Crystal & Symmetry & Method & Remark & Result & expt. \\
\hline
PdPtAgZn & I4/mmm & DFT (PBEsol) & without LO-TO splitting & ω$_{max}$(Γ) 223 1/cm & - \\
omega-Nb & P6/mmm & HSE06 hybrid DFT & - & mean atomic volume 18 Å3/atom & Nb (Im-3m): volume = 18.07 Å³/atom (diffraction) \\
TaNb3AsBi3 & Pmm2 & r2SCAN meta-GGA & without LO-TO splitting & ω$_{max}$(Γ) 237 1/cm & - \\
NaO & P6$_{3}$/mmc & r2SCAN meta-GGA & - & total (electronic + ionic) dielectric constant 6 & - \\